DFT results

crystal; symmetry; system; theory; remark; calculated band gap [eV]; observed
W2Zr2S6TeSe; -; sheet; PBE; -; 0.00; -
InS; No. 187; 2D slab, N = 4 layers; HSE06+D3(BJ); -; 1.90; bulk InS (β, orthorhombic, Pnnm): band gap 2.07 eV (indirect)
TiNbSi4; No. 51; -; LDA; -; 0.00; -
gray As; -; 2D slab, N = 3 layers; rev-vdW-DF2; -; 0.00; bulk As (amorphous): band gap 1.18 eV (300 K)
GeSb2Se2Te2 (10-11); No. 166; film thickness 10.6 Å; LDA; doubtful: the gap is so narrow that the bands may be crossed or inverted; 0.08; -
AuAg3 (0001); No. 194; film thickness 11.8 Å; revPBE; -; 0.00; -
α-Co; No. 194; -; SCAN; -; 0.00; band gap 0 eV (a metal, no gap)
VRuNb2O8; No. 71; -; r²SCAN; doubtful; 0.00; -
ZrTiSe4; No. 10; -; r²SCAN; -; 0.00; -
BaCa2Sb2 (11-20); No. 164; film thickness 10.2 Å; HSE06@PBE; -; 1.86; -
In5GaAl2N8; No. 6; -; HSE06@PBE; -; 1.49; -
α-Sc (0001); -; film thickness 12.7 Å; PBEsol; -; 0.00; bulk Sc (P63/mmc): band gap 0 eV (a metal, no gap)
Al4As3F3; Cm; (010) surface, 7.9 Å film; LDA; -; 1.76; -
Cs4NaLiSb2Cl12; No. 139; -; HSE06@PBE; -; 1.70; -
AlNbO4 (100); No. 4; film thickness 14.6 Å; HSE06; -; 4.02; -
TiCrN2 (110); No. 123; film thickness 6.2 Å; HSE06; -; 0.00; -
Cd2HgZn2S5; No. 160; -; HSE03; -; 1.45; -
NbVO5 (010); No. 8; film thickness 9.2 Å; PBE0+D3(BJ)-ATM; -; 3.97; -
L10 NiCu (101); No. 123; film thickness 10.0 Å; LDA; -; 0.00; -
wurtzite GaAs; P63mc; -; PBEsol; -; 0.39; GaAs (cubic, F-43m): band gap 1.35 eV
GaS; No. 186; 2D slab, N = 3 layers; PBE+D3(BJ); -; 1.85; GaS (beta-GaS, hexagonal layered, P63/mmc): band gap 2.44 eV (few layers, 10.3 nm, spectroscopic imaging ellipsometry)
CsRbPdCl6; No. 216; -; HSE03; -; 2.24; -
TiO2-II; No. 60; -; HSEsol; -; 4.08; TiO2 (Pbcn): band gap 3.18 eV (powder, nanostructure, valence-loss EELS and UV-VIS diffuse reflectance)
Y5Sc3In4N12; No. 119; -; r²SCAN; -; 0.89; -
Ba2ScTaO6; P4/mmm; -; PBEsol; -; 1.12; Ba2ScTaO6 (Fm-3m): band gap 4.66 eV (powder, diffuse reflectance)
Al3GaSb3As; R3m; -; HSE06@PBE; -; 0.94; -
Sn2SbBr (11-20); No. 187; film thickness 4.3 Å; r²SCAN; -; 0.56; -
Li2AuAlAs2 (11-20); No. 160; film thickness 8.5 Å; PBEsol; -; 0.55; -
GaAlN2; No. 166; -; PBE; -; 2.05; -
Zr5C2N3 (100); No. 12; film thickness 7.3 Å; r²SCAN; -; 0.00; -
zinc-blende SiGe; -; -; LDA; -; 0.47; Si0.5Ge0.5 (alloy, amorphous): optical gap 1.43 eV (film, hydrogenated a-Si,Ge:H, about 50 at.% Ge, magnetron sputtered, Tauc plot)
TiSiO4; No. 150; -; LDA; -; 3.50; -